We ran PBEsol on WMoSi in No. 216 (remark: without LO-TO splitting) and found that its highest zone-center phonon frequency is 270 cm-1. When zinc blende CdTe (+1.5% biaxial strain parallel to (001)) is calculated with PBEsol (remark: without LO-TO splitting), the highest zone-center phonon frequency is 141 cm-1. As measured, unstrained CdTe (F-43m) has a highest zone-centre phonon of 141 cm⁻¹ (Raman scattering). We ran r2SCAN on gamma-TiAl (under biaxial strain of +3% in the (001) plane, other dimensions fixed) (remark: without LO-TO splitting) and found that its highest zone-center phonon frequency is 288 cm-1. We ran PBEsol on GaAlSb2 in No. 115 (remark: without LO-TO splitting) and found that its highest zone-center phonon frequency is 334 cm-1. When Nb2Zr2CN in P4mm is calculated with PBEsol (remark: without LO-TO splitting), the highest zone-center phonon frequency is 563 cm-1. We ran PBEsol on half-Heusler ScNiSb (2.5 GPa) (remark: without LO-TO splitting) and found that its highest zone-center phonon frequency is 257 cm-1. When rock salt NaCl is calculated with PBEsol (remark: without LO-TO splitting), the highest zone-center phonon frequency is 167 cm-1. Measurements on NaCl (Fm-3m) find a highest zone-centre phonon of 164 cm⁻¹ (film, far-infrared transmission). When B2 RuAl is calculated with MACE-MPA-0 (machine-learned potential) (remark: without LO-TO splitting), the highest zone-center phonon frequency is 287 cm-1. When antiperovskite K3OI is calculated with PBEsol (remark: without LO-TO splitting), the highest zone-center phonon frequency is 214 cm-1. We ran PBEsol on HgZn2S3 in No. 119 (remark: without LO-TO splitting) and found that its highest zone-center phonon frequency is 310 cm-1. When rock salt RbF is calculated with PBEsol (remark: without LO-TO splitting), the highest zone-center phonon frequency is 150 cm-1. As measured, it has a highest zone-centre phonon of 156 cm⁻¹ (far-infrared reflection). When In2AlP2As in No. 156 is calculated with MACE-MPA-0 (machine-learned potential) (remark: without LO-TO splitting), the highest zone-center phonon frequency is 411 cm-1. We ran PBEsol on WVGeSi3 in No. 99 (remark: without LO-TO splitting) and found that its highest zone-center phonon frequency is 400 cm-1. We ran PBEsol on w-BN (8 GPa) (remark: without LO-TO splitting) and found that its highest zone-center phonon frequency is 1131 cm-1. Experimentally, BN (hexagonal, AA' stacking, P63/mmc) at ambient pressure has a highest zone-centre phonon of 1366 cm⁻¹ (Raman spectroscopy). When tetragonal YC2 is calculated with LDA (remark: without LO-TO splitting), the highest zone-center phonon frequency is 1689 cm-1. When TiMoN2 in P-6m2 is calculated with PBEsol (remark: without LO-TO splitting), the highest zone-center phonon frequency is 606 cm-1. We ran PBEsol on CaCl2 in No. 225 (remark: without LO-TO splitting) and found that its highest zone-center phonon frequency is 194 cm-1. When L12 ScIn3 is calculated with PET-OMAD-S (machine-learned potential) (remark: without LO-TO splitting), the highest zone-center phonon frequency is 185 cm-1. When fluorite-type LuH2 in No. 225 (+2.25% biaxial strain parallel to (001)) is calculated with PET-MAD-S 1.6 (machine-learned potential) (remark: without LO-TO splitting), the highest zone-center phonon frequency is 1209 cm-1. Experimentally, unstrained LuH2 (Fm-3m) has a highest zone-centre phonon of 1200 cm⁻¹ (powder, Raman spectroscopy). We ran PBEsol on SrGaSiH in No. 156 (remark: without LO-TO splitting) and found that its highest zone-center phonon frequency is 1107 cm-1. When HfZrN2 in No. 187 is calculated with PET-OMAD-S (machine-learned potential) (remark: without LO-TO splitting), the highest zone-center phonon frequency is 636 cm-1. When YMg in No. 221 (with the lattice vectors of YZn) is calculated with optB88-vdW (remark: without LO-TO splitting), the highest zone-center phonon frequency is 275 cm-1. When Sc2InN3 in No. 139 is calculated with PBEsol (remark: without LO-TO splitting), the highest zone-center phonon frequency is 571 cm-1. We ran PBEsol on CdAs2O6 in P-31m (+2.25% uniaxial strain along [0001]) (remark: without LO-TO splitting) and found that its highest zone-center phonon frequency is 714 cm-1. When NbZr2CN2 in I4mm is calculated with PBEsol (remark: without LO-TO splitting), the highest zone-center phonon frequency is 605 cm-1. When rock-salt TiN in Fm-3m is calculated with PBEsol (remark: without LO-TO splitting), the highest zone-center phonon frequency is 536 cm-1. We ran PBEsol on K4ZnAs2 in No. 166 (+2% biaxial strain parallel to (0001)) (remark: without LO-TO splitting) and found that its highest zone-center phonon frequency is 323 cm-1. When AlB2-type ScB2 (1.5 GPa) is calculated with PBEsol (remark: without LO-TO splitting), the highest zone-center phonon frequency is 770 cm-1. When hcp Hf (6 GPa) is calculated with PBEsol (remark: without LO-TO splitting), the highest zone-center phonon frequency is 123 cm-1. We ran PBEsol on SiSn in No. 186 (+2.25% biaxial strain parallel to (0001)) (remark: without LO-TO splitting) and found that its highest zone-center phonon frequency is 330 cm-1. We ran PET-OMAD-S (machine-learned potential) on B2 ZrZn (remark: without LO-TO splitting) and found that its highest zone-center phonon frequency is 179 cm-1. When SiO2 in Cc is calculated with PBEsol (remark: without LO-TO splitting), the highest zone-center phonon frequency is 1231 cm-1. When SiO2 (P42/mnm) is measured, the highest zone-centre phonon is 966.2 cm⁻¹ (Raman).